DFT results

A neutral H interstitial in rock-salt TiN [Fm-3m] (32-atom cell) was studied in GGA-PBEsol, where its electronic density of states near the Fermi level (within about 0.4 eV) equals 0.394 states/eV per atom. Within PBE0@PBE, a sheet of GeSiP2 is found to have an ionization energy of 6.49 eV. A sheet of WSSe [P-3m1] (3L) was studied in r²SCAN+D3(BJ) (remark: doubtful), where its conduction band minimum below the vacuum level equals 4.24 eV. Within SevenNet-l3i5 (machine-learned potential), a neutral Sb vacancy in zinc-blende GaSb [F-43m] (32-atom cell, Ga-rich) is found to have a defect formation enthalpy ΔHf of 1.67 eV. A neutral V_In center in InGaAlN3 [Imm2] (30-atom simulation cell, with respect to the elemental phases) was studied in PW91 (remark: doubtful: it includes the strain energy of another functional's geometry), where its defect formation enthalpy ΔHf equals 5.29 eV. Within GGA-PBEsol, ScAlGa2O6 [R3] is found to have a mixing energy relative to AlGaO3 and ScGaO3 in the R-3 structure of 19.97 meV per atom. Within r²SCAN, the (010) facet of SnSi2Ge3 [Imm2] (12.1 Å film with H-terminated surfaces) is found to have a conduction band minimum below the vacuum level of 3.44 eV. Within MACE-MPA-0 (machine-learned potential), La3In4I [I4/mcm] is found to have an incompressibility of 51 GPa. A neutral N vacancy in LiMgN [Pnma] (24-atom cell, from the pure elements) was studied in PBEsol+D3(BJ) (remark: doubtful: it includes the strain energy of another functional's geometry), where its defect formation enthalpy ΔHf equals 4.98 eV. Within GGA-PBE, an Ag_Cd center in MgZn2-type Cu2Cd (8.33% Ag doping) is found to have an electronic density of states near the Fermi level (within about 0.4 eV) of 0.352 states/eV per atom. Within GGA-PBEsol, Mg2GeSiN4 [P21] is found to have a harmonic average of the effective mass of holes over crystal directions of 1.589 m0. Within PBE+D3(BJ), an As_Se center (site 1 of 3) in W3MoS5Se3 [Cm] (sublattice concentration 1/6) is found to have a lattice parameter a of 24.99 Å, a b of 3.209 Å, a c-axis lattice parameter of 5.554 Å, an average nearest-neighbor distance at the 3-coordinate dopant site of 2.542 Å and a relative variation of the volume per atom of -0.933 %. Within DFT-LDA, B6PN5 [P31m] is found to have an effective mass of electrons of 0.39 m0. A Si_P center in zinc blende GaP [F-43m] (sublattice concentration 1/16) was studied in GGA-PBE, where its ΔE_sub equals 1.71 eV. When PbS (Fm-3m) is measured, the bulk modulus is 52.8 GPa. rock salt PbS was studied in GGA-PBEsol, where its incompressibility equals 59 GPa. The (110) facet of CoNiCdGe [P4mm] (film 8.0 angstroms in thickness) was studied in GGA-PBEsol, where its work function Φ equals 4.57 eV. Within DFT-LDA, a (0001) film of Si3N4 (about 7 Å thick) is found to have a conduction band minimum below the vacuum level of 4.36 eV. Within PET-OMat-S (machine-learned potential), Li2Zn2PAs [R3m] is found to have a softest optical mode frequency at q = 0 (negative if unstable) of 83.92 cm⁻¹. CuAuSn [I4/mmm] was studied in GGA-PBEsol, where its lattice parameter a equals 4.079 Å and its c-axis lattice parameter equals 12.79 Å. In the lab, GeAs (C2/m) shows a band gap of 0.8 eV (monoclinic layered, single crystal, 77 K, scanning tunnelling spectroscopy). monoclinic GeAs [C2/m] was studied in DFT-LDA, where its calculated direct band gap equals 0.230 eV. Within r²SCAN+rVV10, Al5P2As3 [R3m] is found to have a calculated band-gap energy of 1.62 eV. Au4BrCl3 [Imm2] was studied in PBE+D3(BJ), where its harmonic average of the effective mass of holes over crystal directions equals 0.390 m0, its Hill shear modulus equals 3.35 GPa, its Hill-averaged Young's modulus equals 9.50 GPa, its maximum phonon frequency at Γ (simulation cell) equals 319.1 cm⁻¹, its mixing energy relative to AuCl and AuBr in the I41/amd structure equals -0.233 meV per atom and its Poisson's ratio (Hill) equals 0.419. When SnO2 (P42/mnm) is measured, the band gap is 3.7 eV (n-type). Within PBE0@PBE, the (001) surface of rutile SnO2 [P42/mnm] (4.8 Å film) is found to have a calculated direct band gap of 3.006 eV. A neutral Ta vacancy in TiTaC2 [Pmm2] (32-atom cell) was studied in GGA-PBE (remark: doubtful), where its electronic density of states near the Fermi level (within about 0.4 eV) equals 0.488 states/eV per atom.